Calculated properties

1. fergusonite LuNbO4 (C2/c), +1% uniaxial strain along [010]: r2SCAN hole mass (harmonic mean over directions) 1.821 m_e, energy relative to the unstrained cell 0.765 meV/atom, uniaxial stress, positive in tension 2.060 GPa
2. skippenite (Bi2Se2Te) (R-3m), +2.4% uniaxial strain along [0001]: HSEsol onset of strong absorption (10 per μm) 1.794 eV, reflectance at 589 nm 54.93 %, refractive index at 589 nm 6.128, extinction coefficient at 589 nm 1.892, refractive index at 193 nm 0.911, extinction coefficient at 193 nm 1.500
3. C11H7N (P21), +2.25% biaxial strain in the (001) plane, other dimensions held: SCC-DFTB+LJ (tight binding) calculated band gap 3.17 eV
4. full-Heusler MnFe₂Si, biaxially strained by -2% in the (001) plane: LDA volume 10.1 Å³ per atom [experiment: unstrained MnFe2Si (Fm-3m): volume 10.92 Å³/atom (diffraction)]
5. monoclinic TiNbSi₄ (#12), biaxially strained by +3% in the (001) plane: MACE-MPA-0 (machine-learned potential) volume 15.1 Å³ per atom
6. CoNi (Pmma), at 20 GPa: PBEsol net magnetic moment 1.14 μB per atom [experiment: Co0.5Ni0.5 (alloy, fcc, Fm-3m) at ambient pressure: saturation moment per atom 1.173 μB (298 K)]
7. ScIn3C3 (P63/mmc): HISS volume 15.1 Å³ per atom
8. AgCuHgGeTe4 (Ama2): r2SCAN volume 30.6 Å³ per atom
9. hexagonal Nb₂Co₃Ge (#194): HSE06 density of states within about 0.4 eV of the Fermi level 0.722 states/eV per atom
10. tetragonal Ca₇Bi₃O₂ (#139): MACE-MPA-0 (machine-learned potential) volume 26.2 Å³ per atom
11. monoclinic Na₃Mn₂AsO₆ (#12): SevenNet-0 (machine-learned potential) bulk modulus 88 GPa
12. triclinic C₉H₁₁NS₃ (#1): HSE06+D3 calculated smallest direct gap 3.958 eV, hole mass (harmonic mean over directions) 3.382 m_e
13. NiCl3 (R-3c): PBEsol+SOC net magnetic moment 0.19 μB per atom
14. vacancy-ordered double perovskite K₂SnCl₆ (#225): PBEsol lattice constant a 9.920 Å, density 2.787 g/cm³, mean distance to the nearest neighbour 2.675 Å, shortest distance from Sn to its first shell of neighbours 2.438 Å, longest distance from Sn to its first shell of neighbours 2.438 Å [experiment: a = 10 Å (cubic), density 2.71 g/cm³ (cubic)]
15. hexagonal MoS₂ (#186): rev-vdW-DF2 density of states within about 0.2 eV of the Fermi level 0.394 states/eV per atom
16. La2S2HF (P-6m2), on the lattice of La2Se2HF: PBEsol hole mass (harmonic mean over directions) 1.055 m_e, shear modulus (Hill average) 38.50 GPa, Young's modulus (Hill average) 96.40 GPa, elastic constant C11 139.1 GPa, elastic constant C12 64.90 GPa
17. tetragonal KCo₂S₂ (#139): PBEsol (remark: doubtful: it relaxed to a cell whose proportions differ from the given one's by over 8%) density of states within about 0.2 eV of the Fermi level 0.762 states/eV per atom, spin polarisation near the Fermi level 39.31 %, largest spin moment on one atom 0.717 μB
18. monoclinic C₇H₄F₂Se (#11): rVV10 volume 13.4 Å³ per atom
19. rhombohedral Sc₂FeCo₃ (#166), under biaxial strain of +1.6% in the (0001) plane, other dimensions fixed: r2SCAN (remark: doubtful) orbital moment of the most magnetic element 0.038 μB, energy relative to the unstrained cell 6.745 meV/atom, mean in-plane stress, positive in tension 4.650 GPa
20. orthorhombic PdCo₂B (#63): PBEsol calculated band gap 0.00 eV
21. trigonal Nb₂AgTe₄ (#156): r2SCAN+rVV10 density of states within about 0.2 eV of the Fermi level 0.603 states/eV per atom
22. Mn4FeAl2O (P-3m1): PBEsol density 6.515 g/cm³, mean distance to the nearest neighbour 2.306 Å, lattice constant a 2.631 Å, lattice constant c 14.70 Å, mean distance from the Mn site to its 3 nearest neighbours 2.232 Å
23. cubic MgScRhPt (#216): HSE06 lowest optical phonon at the zone centre (negative if imaginary) 139.0 cm⁻¹
24. tetragonal SrRuO₃ (#140): r2SCAN net magnetic moment 0.40 μB per atom [experiment: SrRuO3 (Pnma): saturation moment per atom 0.32 μB]